BC8 C by r²SCAN => cell volume per atom 6 Å^3/atom [experiment: C (Fd-3m): volume 5.67 Å³/atom (313 K, diffraction)]
emplectite BiCuS$_{2}$, biaxially strained by +3.6% in the (001) plane by RPBE => orientationally averaged effective hole mass (harmonic average) 2.221 m₀, strain energy per atom 10.42 meV atom⁻¹, ⟨σ$_{∥}$⟩ (tension positive) 1.824 GPa
TiPbBa$_{2}$O$_{6}$ in Fm-3m by GGA-PBEsol => cell volume per atom 14 Å^3/atom
TiZrSr$_{2}$O$_{6}$ in I4/m, pressure: 3 GPa by GGA-PBE => cell volume per atom 13 Å^3/atom
CdZnLi$_{2}$P$_{2}$ in P-4m2, uniaxial strain ∥ [100]: +1% by GGA-PBE => calculated energy gap 0.9 eV
Mg6GeZnSe8 in C2/m by MACE-MPA-0 (machine-learned potential) => formation energy -1.0 eV atom⁻¹
BiNbLi$_{2}$O$_{6}$ in R3, biaxially strained by -1% in the (0001) plane by GGA-PBEsol => cell length a 5.292 Å, lattice constant c 14.35 Å, density 5.895 g/cm³, avg. NN distance r$_{NN}$ 2.007 Å, shortest center-to-vertex distance in the Nb coordination polyhedron 1.896 Å, distance from Nb to its farthest first-shell neighbor 2.122 Å
ReMoS$_{4}$, two-dimensional (2D) nanosheet, in-plane uniaxial ε = -0.5%, ⊥ shortest lattice translation by PET-OMAD-S (machine-learned potential) => strain energy per atom 0.228 meV atom⁻¹, in-plane uniaxial stress (+ tensile, − compressive) -0.527 N/m
NbTaO$_{5}$ in Pmn2$_{1}$, uniaxial strain ∥ [001]: +3% by PET-MAD-S 1.6 (machine-learned potential) => cell volume per atom 14 Å^3/atom
MoTa in Cmmm by GGA-PBEsol => electronic density of states near the Fermi level (within about 0.2 eV) 0.724 states/eV per atom, mean Fermi velocity ⟨v$_{F}$⟩ 6.477 10⁵ m/s
epsilon-FeSi in P2$_{1}$3, uniaxial strain ∥ [111]: +1.6% by GGA-PBEsol => strain energy per atom 3.259 meV atom⁻¹, tension-positive uniaxial stress 6.145 GPa
CdHgTe2 in P3m1 by GGA-PBEsol => cell volume per atom 34 Å^3/atom
CuAlTi2O6 in R3, -1% uniaxial strain along [1-100] by GGA-PBE => cell volume per atom 10 Å^3/atom
Cd$_{3}$S$_{2}$Se in P3m1 by GGA-PBEsol => density 5.130 g/cm³, avg. NN distance r$_{NN}$ 2.542 Å, cell length a 4.183 Å, lattice constant c 10.26 Å, mean bond length between the Cd site and its 4 nearest neighbours 2.564 Å
B1 RbF, biaxially strained by -2% in the (110) plane by GGA-PBE => strain energy per atom 2.761 meV atom⁻¹, ⟨σ$_{∥}$⟩ (tension positive) -0.953 GPa
HfSi$_{2}$GeO$_{8}$ in P-1 by GGA-PBEsol => transverse elastic wave velocity in the polycrystal 4.741 km/s, θ$_{D}$ from elastic constants 746.5 K
Bi$_{2}$Te$_{3}$, two-dimensional (2D) nanosheet by HSE06@PBE => calculated energy gap 1.4 eV
ZrTe$_{5}$ in Cmcm by PBE+D3(BJ) => cell volume per atom 32 Å^3/atom
hexagonal NiSe in P6$_{3}$/mmc by LDA => electronic density of states near the Fermi level (within about 0.2 eV) 0.603 states/eV per atom
Pb$_{5}$Si$_{3}$ in P3m1, pressure: 2 GPa by GGA-PBEsol => cell volume per atom 27 Å^3/atom
BiPtY in F-43m, ε = +2% along [111], all other strain components zero by GGA-PBE (remark: without LO-TO splitting) => highest optical phonon frequency at Γ 149 cm⁻¹
Ti$_{3}$CaBa$_{2}$O$_{9}$ in Amm2, biaxially strained by -0.75% in the (001) plane by GGA-PBE => cell volume per atom 13 Å^3/atom
SrCaTi2O6 in P4/mmm by GGA-PBEsol => cell length a 3.868 Å, lattice constant c 7.733 Å, density 4.583 g/cm³, avg. NN distance r$_{NN}$ 2.087 Å
Ga$_{9}$In$_{2}$YN$_{12}$ in P1 by HSE06@PBE => calculated minimum direct band gap 2.276 eV